Calculated properties

At the GGA-PBE level, yttrium tantalate [P-4m2, #115] (remark: without LO-TO splitting) shows a highest Γ-point phonon frequency of 641 cm^-1. Experiment gives YTaO4 (C2/c) a highest zone-centre phonon of 825 cm⁻¹ (powder, Raman at room temperature).

At the SevenNet-l3i5 (machine-learned potential) level, CaSO4 [Pmn21] shows a bulk modulus K of 37 GPa. Measurements on CaSO4 (anhydrite, Cmcm) find a bulk modulus of 56 GPa.

At the GGA-PBE level, InNaS [P4/mmm, #123] shows a density ρ of 3.365 g/cm^3, an average nearest-neighbour interatomic distance of 2.710 Å, a unit-cell parameter a of 3.968 Å, a c-axis length of 5.324 Å and an average distance from the S site to its 6 nearest neighbors of 2.758 Å.

At the GGA-PBE level, Si3CO8 [C2, #5] (remark: doubtful: it includes the strain energy of another functional's geometry) shows a ΔHf of -2.24 eV atom⁻¹.

At the GGA-PBEsol level, NiAl2 [I4/mmm, #139] shows a lowest ω_opt(Γ) (< 0 if imaginary) of 203.2 cm^-1.

According to GGA-PBEsol, Ir2PtNiGe4 [Pm, #6] has a ΔHf of -0.41 eV atom⁻¹.

According to r²SCAN, Cs2ZnBr4 [Pnma] (+1.5% uniaxial strain along [010]) has a directional harmonic mean hole mass ⟨1/mh*⟩⁻¹ of 1.198 m₀.

According to GGA-PBE, hexagonal La2O3 [P-3m1] has a mean electronic dielectric constant ε∞ of 4.792, a zero-frequency electronic refractive index (directional average) of 2.189 and an extraordinary minus ordinary refractive index of -0.018. In the lab, it shows an electronic permittivity of 4 (refractive index squared) and a refractive index of 2.

At the MACE-MPA-0 (machine-learned potential) level, Ru6PtNi [P-6m2, #187] shows a volume of 13.7 Å³/atom.

According to GGA-PBEsol, Sc4AlGaN6 [C2/m, #12] has a lowest ω_opt(Γ) (< 0 if imaginary) of 77.87 cm^-1, a mean electronic dielectric constant ε∞ of 9.448 and a zero-frequency electronic refractive index (directional average) of 3.074.

At the MS2 level, Al8As7Sb [Pmm2] (remark: doubtful: it includes the strain energy of another functional's geometry) shows a ΔHf of -0.54 eV atom⁻¹.

At the GGA-PBEsol level, Pb2CuIn [P4/mmm, #123] (at the lattice parameters of Pt2CuIn) shows an average nearest-neighbour interatomic distance of 2.754 Å and an average distance from the Pb site to its 12 nearest neighbors of 2.781 Å.

At the GGA-PBE level, LuBiAl2O6 [R32, #155] shows an electron effective mass m* of 0.41 m₀.

According to GGA-PBEsol, Cd5HgS6 [Cm, #8] has a volume of 24.9 Å³/atom.

At the GGA-PBE level, Hf2MoMnAl2 [Amm2, #38] shows a unit-cell parameter a of 8.612 Å, a lattice parameter b of 5.247 Å, a c-axis length of 8.907 Å, a density ρ of 9.272 g/cm^3, an average nearest-neighbour interatomic distance of 2.693 Å and a minimum first-shell coordination distance d_min of Mo of 2.512 Å.

According to EAM (force field), WAu [Pm-3m, #221] has a volume of 17.0 Å³/atom.

According to AM05, zincblende technetium mononitride has a N(E) within ~0.2 eV of EF of 0.637 states/eV per atom and a ⟨vF⟩ of 2.477 10⁵ m/s.

At the GGA-PBEsol level, galena (lead sulfide) (R3m before relaxation) shows a volume of 25.7 Å³/atom. Experimentally, it has a volume of 26.06 Å³/atom (250 K, diffraction).

At the GGA-PBE level, Sn2Pb3CGe4 [R3m] shows a N(E) within ~0.2 eV of EF of 0.182 states/eV per atom.

At the GGA-PBEsol level, Li3Mg2Bi2 [C2/m] shows an average distance from the Mg site to its 5 nearest neighbors of 3.094 Å.

According to SevenNet-l3i5 (machine-learned potential), Ba3SrTa2O9 [P-3m1, #164] ((11-20) plane strained biaxially by +2%) has a volume of 16.6 Å³/atom. Experiment gives unstrained Ba3SrTa2O9 (P63/mmc) a volume of 16.34 Å³/atom (diffraction).

At the PET-OMat-S (machine-learned potential) level, ZrWTe8 [P422] shows a lowest ω_opt(Γ) (< 0 if imaginary) of 63.89 cm^-1.

At the vdW-DF-cx level, CuAu-ordered AlGaAs2 shows a volume of 23.0 Å³/atom.

At the GGA-PBE level, PtNiAl [P3m1, #156] shows a N(E) within ~0.2 eV of EF of 0.665 states/eV per atom, a ⟨vF⟩ of 4.439 10⁵ m/s, a free-carrier plasma energy averaged over all directions of 5.829 eV, a Drude plasma frequency for light polarized in the basal plane of 6.419 eV, a ħω_p,c of 4.420 eV and a directionally averaged resistivity–mean free path product of 8.626 10⁻¹⁶ Ω m².

According to PBE+D3(BJ), InVTe4 [P-6m2] (remark: doubtful) has a volume of 26.3 Å³/atom.

At the GGA-PBEsol level, KF [Fm-3m] shows a static relative permittivity of 6.0. Measurements on KF (Fm-3m) find a static permittivity of 5.5 (NaCl type, infrared reflectivity oscillator fit).

At the PET-OMAD-S (machine-learned potential) level, HfTa2Nb2C5 [Imm2] shows a lowest ω_opt(Γ) (< 0 if imaginary) of 90.19 cm^-1.

According to rev-vdW-DF2, Cd2Si2S3Te3 [C2/m] has a ΔHf of -0.22 eV atom⁻¹.

At the GGA-PBEsol level, CsInCl4 [P42/nmc, #137] ((001) plane strained biaxially by -0.75%) shows an electron effective mass m* of 0.58 m₀.

According to r²SCAN, a sheet of TaNbMo2Se8 (+1.5% uniaxial strain in its plane, at right angles to a shortest lattice vector) has a N(E) within ~0.2 eV of EF of 0.480 states/eV per atom, an E_strain of 2.220 meV/atom and a uniaxial membrane stress (negative in compression) of 1.441 N/m.

At the GGA-PBEsol level, rubidium chloride [Pm-3m, #221] ((110) plane strained biaxially by -1.2%) shows an E_strain of 1.226 meV/atom and an average of the two in-plane principal stresses (tension taken as positive) of -0.505 GPa.

At the PBE+D3(BJ) level, Hf2S2TeSe [P3m1, #156] shows a unit-cell parameter a of 3.690 Å, a c-axis length of 48.72 Å, a density ρ of 7.257 g/cm^3, an average nearest-neighbour interatomic distance of 2.613 Å, a minimum first-shell coordination distance d_min of Se of 2.673 Å and a maximum distance from Se to its first-shell neighbors of 2.677 Å.